DFT results

| Compound | Space group | System | expt. | Method | Remark | Result |
|---|---|---|---|---|---|---|
| AuSi4 | Ccce | at 10 GPa | - | PBEsol | - | theoretical band gap 0.00 eV |
| alpha-Zr | P63/mmc | +1% uniaxial strain along [0001], other dimensions held | - | PBE | - | density of states within about 0.2 eV of the Fermi level 1.047 states/eV per atom; mean Fermi velocity 2.836 10⁵ m/s; energy relative to the unstrained cell 1.065 meV/atom; uniaxial stress, positive in tension 1.568 GPa |
| LiLaBi2O7 | I-4m2 | +1.8% shear strain between [100] and [001] | - | r2SCAN | doubtful | density of states within about 0.4 eV of the Fermi level 0.078 states/eV per atom |
| PdPt3Ge2Si2 | Pm, #6 | ε_biax = -1.2% in the (001) plane | - | revPBE | - | theoretical band gap 0.00 eV |
| Li-Au compound Li3Au | Fm-3m, #225 | - | volume = 15.64 Å³/atom (diffraction) | revPBE | - | volume 15.8 Å³/atom |
| yttrium aluminum nitride (YAlN2) | R3m, #160 | - | - | PET-OMat-S (machine-learned potential) | - | shear modulus (Hill average) 42.85 GPa; Young's modulus (Hill average) 115.6 GPa; elastic constant C11 197.9 GPa; elastic constant C12 75.17 GPa; elastic constant C13 83.85 GPa; elastic constant C33 282.0 GPa |
| Ta-Nb-Co-Cu compound TaNbCo3Cu3 | P-6m2, #187 | ε_biax = +1.2% in the (11-20) plane | - | PBEsol | - | density of states within about 0.2 eV of the Fermi level 0.811 states/eV per atom; energy relative to the unstrained cell 3.855 meV/atom; mean in-plane stress, positive in tension 4.209 GPa |
| β-CoAl | - | - | - | r2SCAN | - | density of states within about 0.2 eV of the Fermi level 0.344 states/eV per atom |
| barium hafnium sulfide (BaHfS3) | P4mm, #99 | at the lattice parameters of SrHfS3 | - | HSE06@PBE | - | theoretical smallest direct gap 1.994 eV |
| manganese telluride (MnTe2) | Pa-3, #205 | - | volume = 27.89 Å³/atom (diffraction) | MACE-MPA-0 (machine-learned potential) | - | volume 25.0 Å³/atom |
| GeScGaTe4 | R3m, #160 | - | - | LDA | - | theoretical band gap 0.00 eV |
| B2 CsCl | - | - | band gap = 8.2 eV | GW (G₀W₀@PBE) | - | theoretical band gap 7.55 eV |
| TiSi3O8 | P3m1 | - | - | PBEsol | - | theoretical band gap 4.26 eV |
| Ge3Si3N8 | C2 | -1% biaxial strain in the (010) plane | - | HSE06@PBE | - | theoretical smallest direct gap 4.447 eV |
| InGaN2 | P3m1 | -3% uniaxial strain along [1-100] | - | MACE-MPA-0 (machine-learned potential) | - | lowest optical phonon at the zone centre (negative if imaginary) 99.91 cm⁻¹ |
| ordered In0.8Al0.2P | R3m, #160 | (0001) biaxial strain, ε_∥ = -3%, ε_⊥ = 0 | - | PBE | - | mean distance to the nearest neighbour 2.465 Å; shortest distance from In to its first shell of neighbours 2.504 Å; longest distance from In to its first shell of neighbours 2.553 Å |
| In-Cu compound In2Cu | Fm-3m, #225 | P = 20 GPa, initial symmetry Fm-3m | - | MACE-MPA-0 (machine-learned potential) | - | volume 18.0 Å³/atom |
| SnPb3CGe3 | Cm, #8 | - | - | SevenNet-0 (machine-learned potential) | without LO-TO splitting | top optical phonon 454 cm-1 |
| cadmium tin bromide (CdSnBr6) | - | freestanding sheet, at the lattice parameters of ZnSnBr6 | - | PBE+D3(BJ) | doubtful | hole mass (harmonic mean over directions) 1.486 m_e |
| IrCo2Si6 | Immm | - | - | PBE | - | density 6.446 g/cm³; mean distance to the nearest neighbour 2.340 Å; lattice constant a 3.830 Å; lattice constant b 5.612 Å; lattice constant c 11.47 Å; mean distance from the Ir site to its 8 nearest neighbours 2.468 Å |
| ZrSiC2 | P63mc | - | - | PBEsol | - | volume 13.1 Å³/atom |
| In3Al2GaSe6 | - | sheet, +1.5% biaxial strain in its plane | - | WC | doubtful | ionization energy 6.13 eV |
| nickel bismuth hafnium oxide (NiBi2HfO6) | R3, #146 | - | - | r2SCAN | doubtful: it includes the strain energy of another functional's geometry | energy of formation -2.03 eV/atom |
| hafnium niobium oxide (HfNbO4) | C2/m, #12 | - | - | PBE | - | volume 14.0 Å³/atom |